{"formula": "beta-OsP4", "sg": "P-1", "case": "(001) surface, 4.7 Å film", "xc": "DFT-PBEsol", "WF [eV]": 5.0}
{"formula": "hafnium zirconium titanium selenide (Hf2ZrTiSe8)", "sg": "P2/m", "case": "2D sheet, 2L", "xc": "HSE06+D3", "cleavage energy Ecl [J/m2]": 0.3}
{"formula": "strontium iridium rhodium oxide (SrIrRhO6)", "sg": "P312", "xc": "r2SCAN-L", "calculated band gap [eV]": 0.0}
{"formula": "lanthanum scandium bismuth oxide (LaScBi2O6)", "sg": "R3", "xc": "DFT-r2SCAN", "calculated maximum gap around the Fermi energy [eV]": 3.455, "calculated HOMO-LUMO energy gap ΔEHL [eV]": 3.455}
{"formula": "Ga7P3As2Sb2", "sg": "Cm", "case": "neutral Ga vacancy defect (next to 4 Sb), 42 atoms per supercell", "xc": "HSE12s", "remark": "doubtful", "net magnetic moment of the simulation cell (spin only) [Bohr magnetons]": 0.500, "highest spin magnetic moment among all atomic sites [Bohr magnetons]": 0.083}
{"formula": "yttrium tetraboride", "sg": "P4/mbm", "case": "N incorporated on the B sublattice (site 1 of 3), 1 out of 32", "xc": "BEEF-vdW", "remark": "doubtful: it includes the strain energy of another functional's geometry", "substitutional energy [eV]": 2.7}
{"formula": "cesium bifluoride", "sg": "C2/m", "xc": "WC", "remark": "doubtful", "hole effective mass mh* harmonically averaged over directions [m0]": 3.266}
{"formula": "Ga2Al3As4Sb", "sg": "Imm2", "case": "neutral As-on-Al antisite (site 1 of 3), 30-atom cell", "xc": "DD-RSH-CAM+SOC", "calculated maximum gap around the Fermi energy [eV]": 0.479, "calculated HOMO-LUMO energy gap ΔEHL [eV]": 0.479}
{"formula": "Co4Pd2PtMn2 intermetallic", "sg": "C2/m", "xc": "DFT-HSE06", "remark": "doubtful: it includes the strain energy of another functional's geometry", "ΔE_mix vs. C2/m Co4Pd3Mn2 and C2/m Co4Pt3Mn2 [meV per atom]": -3.301}
{"formula": "Mo2Se3Te", "sg": "Pm", "case": "sheet, 1 layer", "xc": "DFT (LDA)", "remark": "doubtful: the gap is so narrow that the bands may be crossed or inverted", "calculated min. direct gap [eV]": 0.231, "expt.": "Mo2Se3Te (alloy, P63/mmc): optical gap = 1.42 eV (1 layer, photoluminescence peak)"}
{"formula": "MgTi2Sn intermetallic", "sg": "P4/mmm", "xc": "DFT-HSE06", "B0 [GPa]": 99}
{"formula": "2H-tantalum disulfide", "case": "Rh incorporated on the Ta sublattice, 1 out of 8", "xc": "r2SCAN+rVV10", "substitutional energy [eV]": 1.7}
{"formula": "HfNbCSn", "sg": "P-3m1", "xc": "DFT-PBEsol", "formation enthalpy [eV per atom]": -0.7}
{"formula": "Cd2Ge2P3As", "sg": "C2", "case": "Si incorporated on the As sublattice, 1 out of 4", "xc": "DFT-HSE06", "calculated maximum gap around the Fermi energy [eV]": 0.753, "calculated HOMO-LUMO energy gap ΔEHL [eV]": 0.389, "net magnetic moment of the simulation cell (spin only) [Bohr magnetons]": 0.999, "highest spin magnetic moment among all atomic sites [Bohr magnetons]": 0.189}
{"formula": "SnSO", "sg": "P213", "xc": "DFT-r2SCAN", "formation enthalpy [eV per atom]": -0.9}
{"formula": "FeCo8 intermetallic", "sg": "C2/m", "xc": "PBEsol+DMFT", "max. long-lived d moment (PM state) [Bohr magnetons]": 1.709, "largest unscreened (instantaneous) d-shell local moment [Bohr magnetons]": 2.353, "quasiparticle mass enhancement": 2.292}